First-principles data

* CaHN [Pnma, #62]: r2SCAN lattice constant a 6.997 Å, lattice constant b 3.674 Å, lattice constant c 5.275 Å, density 2.699 g/cm³, mean distance to the nearest neighbour 1.480 Å
* VIr2Zn [P4/mmm], at 8 GPa: r2SCAN lattice constant a 2.802 Å, lattice constant c 6.757 Å, density 15.67 g/cm³, mean distance to the nearest neighbour 2.590 Å, shortest distance from Zn to its first shell of neighbours 2.632 Å, longest distance from Zn to its first shell of neighbours 2.802 Å
* Hf2PtS6 [P-3m1]: r2SCAN+D3(BJ) lattice constant a 3.596 Å, lattice constant c 16.98 Å, density 6.504 g/cm³, mean distance to the nearest neighbour 2.488 Å
* ordered Sr0.5Ca0.5As [P-6m2, #187]: HSE06 lattice constant a 4.685 Å, lattice constant c 6.061 Å, density 4.000 g/cm³, mean distance to the nearest neighbour 2.832 Å, mean distance from Sr to its 6 nearest neighbours 3.223 Å
* GaIn5As2Sb4 [C2, #5]: r2SCAN lattice constant a 14.19 Å, lattice constant b 6.328 Å, lattice constant c 8.949 Å, density 5.579 g/cm³, mean distance to the nearest neighbour 2.656 Å, β of the conventional cell 108.4 °
* KNaTeBr4Cl2 [C2]: HSE06 lattice constant a 7.227 Å, lattice constant b 12.67 Å, lattice constant c 7.072 Å, density 2.977 g/cm³, mean distance to the nearest neighbour 2.723 Å, β of the conventional cell 91.50 °
* ordered SnSe0.6Te0.4 [C2/m, #12]: r2SCAN lattice constant a 14.38 Å, lattice constant b 4.356 Å, lattice constant c 10.72 Å, density 6.166 g/cm³, mean distance to the nearest neighbour 2.999 Å, β of the conventional cell 119.4 °
* ZnFe6Ge [P4/mmm, #123], (001) biaxial strain, ε = +0.8%: r2SCAN lattice constant a 3.670 Å, lattice constant c 7.171 Å, density 8.134 g/cm³, mean distance to the nearest neighbour 2.562 Å, shortest distance from Ge to its first shell of neighbours 2.571 Å, longest distance from Ge to its first shell of neighbours 2.595 Å
* chalcopyrite-type CuPN2, (110) biaxial strain, ε = -0.8%: r2SCAN lattice constant a 4.457 Å, lattice constant c 7.631 Å, density 5.369 g/cm³, mean distance to the nearest neighbour 1.751 Å, shortest distance from P to its first shell of neighbours 1.643 Å, longest distance from P to its first shell of neighbours 1.645 Å; vs experiment: unstrained CuPN2 (I-42d): a = 4.503, c = 7.616 Å (powder X-ray diffraction)
* CdAs2 [I4122]: r2SCAN lattice constant a 8.050 Å, lattice constant c 4.713 Å, density 5.704 g/cm³, mean distance to the nearest neighbour 2.537 Å, shortest distance from Cd to its first shell of neighbours 2.724 Å, longest distance from Cd to its first shell of neighbours 2.724 Å; vs experiment: a = 7.954, c = 4.678 Å (tetragonal, 300 K), density = 5.8 g/cm³ (directly measured)
* ordered In0.5Ga0.5F3 [R-3, #148]: r2SCAN lattice constant a 5.103 Å, lattice constant c 13.82 Å, density 4.773 g/cm³, mean distance to the nearest neighbour 1.913 Å
* Al5BN6 [P31m, #157]: r2SCAN lattice constant a 5.237 Å, lattice constant c 4.828 Å, density 3.327 g/cm³, mean distance to the nearest neighbour 1.763 Å, shortest distance from B to its first shell of neighbours 1.600 Å, longest distance from B to its first shell of neighbours 1.646 Å
* CdMg2STe2 [C222]: r2SCAN lattice constant a 4.437 Å, lattice constant b 7.207 Å, lattice constant c 10.15 Å, density 4.585 g/cm³, mean distance to the nearest neighbour 2.698 Å
* LiIBr2 [P63/mmc, #194], uniaxial [1-100] strain of -1%: r2SCAN lattice constant a 4.197 Å, lattice constant c 16.33 Å, density 3.889 g/cm³, mean distance to the nearest neighbour 2.737 Å, shortest distance from Br to its first shell of neighbours 2.725 Å, longest distance from Br to its first shell of neighbours 2.792 Å
* GaTlSSe [P63mc, #186]: rVV10 lattice constant a 3.922 Å, lattice constant c 16.25 Å, density 5.909 g/cm³, mean distance to the nearest neighbour 2.579 Å, shortest distance from Tl to its first shell of neighbours 2.685 Å, longest distance from Tl to its first shell of neighbours 2.722 Å
* cubic Na3PSe4 [I-43m, #217]: HSE06 lattice constant a 7.325 Å, density 3.513 g/cm³, mean distance to the nearest neighbour 2.505 Å; vs experiment: a = 7.309 Å (powder)
* PtGe2 [Pnnm, #58]: r2SCAN lattice constant a 5.768 Å, lattice constant b 6.231 Å, lattice constant c 2.954 Å, density 10.64 g/cm³, mean distance to the nearest neighbour 2.505 Å, mean distance from Ge to its 4 nearest neighbours 2.527 Å; vs experiment: a = 5.779, b = 6.197, c = 2.914 Å (diffraction, on the paper's own axes)
* SnV [I4/mmm, #139]: r2SCAN lattice constant a 3.191 Å, lattice constant c 14.93 Å, density 7.411 g/cm³, mean distance to the nearest neighbour 2.686 Å, mean distance from V to its 13 nearest neighbours 2.856 Å
* ordered BaS0.25Se0.75 [Cmmm, #65], (100) biaxial strain, ε = -1.2%: r2SCAN lattice constant a 9.407 Å, lattice constant b 13.03 Å, lattice constant c 4.605 Å, density 4.816 g/cm³, mean distance to the nearest neighbour 3.247 Å, shortest distance from Ba to its first shell of neighbours 3.220 Å
* ordered PbSnSe0.5Te1.5 [R3m, #160], (0001) biaxial strain, ε = +0.5%: HSE06 lattice constant a 4.505 Å, lattice constant c 43.88 Å, density 7.192 g/cm³, mean distance to the nearest neighbour 3.146 Å, strain normal to the (0001) plane -0.988 %
* beta-CuPd: r2SCAN lattice constant a 2.980 Å, density 10.67 g/cm³, mean distance to the nearest neighbour 2.581 Å, mean distance from Pd to its 8 nearest neighbours 2.581 Å; vs experiment: a = 2.988 Å (diffraction)
* Zn2MgS3 [I-4m2, #119], at 1 GPa: r2SCAN lattice constant a 3.851 Å, lattice constant c 16.39 Å, density 3.434 g/cm³, mean distance to the nearest neighbour 2.347 Å, shortest distance from S to its first shell of neighbours 2.332 Å, longest distance from S to its first shell of neighbours 2.415 Å
* Sn8Si7C [R3m, #160]: r2SCAN lattice constant a 4.168 Å, lattice constant c 82.36 Å, density 4.656 g/cm³, mean distance to the nearest neighbour 2.481 Å
* GaB2N2P [I-4m2, #119], at 9 GPa: r2SCAN lattice constant a 2.949 Å, lattice constant c 12.80 Å, density 4.485 g/cm³, mean distance to the nearest neighbour 1.757 Å, shortest distance from N to its first shell of neighbours 1.689 Å, longest distance from N to its first shell of neighbours 1.902 Å
* CdSrBaAs2 [Cmc21, #36], (001) biaxial strain, ε = -1%: HSE06 lattice constant a 4.500 Å, lattice constant b 17.45 Å, lattice constant c 7.732 Å, density 5.330 g/cm³, mean distance to the nearest neighbour 2.914 Å, shortest distance from Sr to its first shell of neighbours 3.065 Å
* SnTe [R-3m, #166], (0001) biaxial strain, ε = +1.5%: r2SCAN+rVV10 lattice constant a 4.362 Å, lattice constant c 24.71 Å, density 6.027 g/cm³, mean distance to the nearest neighbour 2.952 Å, shortest distance from Sn to its first shell of neighbours 2.952 Å, longest distance from Sn to its first shell of neighbours 2.952 Å; vs experiment: unstrained SnTe (cubic, Fm-3m): density = 6.45 g/cm³
* Cr3VB2 [Fmm2, #42], uniaxial [001] strain of -0.8%: r2SCAN lattice constant a 4.307 Å, lattice constant b 7.324 Å, lattice constant c 7.217 Å, density 6.668 g/cm³, mean distance to the nearest neighbour 2.179 Å, shortest distance from B to its first shell of neighbours 2.154 Å
* GaNb [P21/m, #11]: r2SCAN lattice constant a 3.547 Å, lattice constant b 3.743 Å, lattice constant c 5.271 Å, density 8.195 g/cm³, mean distance to the nearest neighbour 2.539 Å, mean distance from Nb to its 11 nearest neighbours 2.909 Å
* AlSr2O4 [I4/mmm, #139]: r2SCAN lattice constant a 3.784 Å, lattice constant c 12.53 Å, density 4.928 g/cm³, mean distance to the nearest neighbour 2.086 Å
* YCdRbBr5Cl [P1, #1], uniaxial [001] strain of +1%: r2SCAN lattice constant a 7.097 Å, lattice constant b 7.128 Å, lattice constant c 7.584 Å, density 3.573 g/cm³, mean distance to the nearest neighbour 2.793 Å, shortest distance from Y to its first shell of neighbours 2.631 Å
* ordered In0.5Al0.5N [P-4m2, #115], at 1.5 GPa: PBEsol lattice constant a 3.283 Å, lattice constant c 4.684 Å, density 5.584 g/cm³, mean distance to the nearest neighbour 1.969 Å, shortest distance from In to its first shell of neighbours 2.129 Å, longest distance from In to its first shell of neighbours 2.129 Å
* MgTiO3 [Pm-3m]: r2SCAN lattice constant a 3.807 Å, density 3.617 g/cm³, mean distance to the nearest neighbour 2.061 Å, mean distance from Mg to its 12 nearest neighbours 2.692 Å; vs experiment: MgTiO3 (hexagonal, R-3): density = 3.91 g/cm³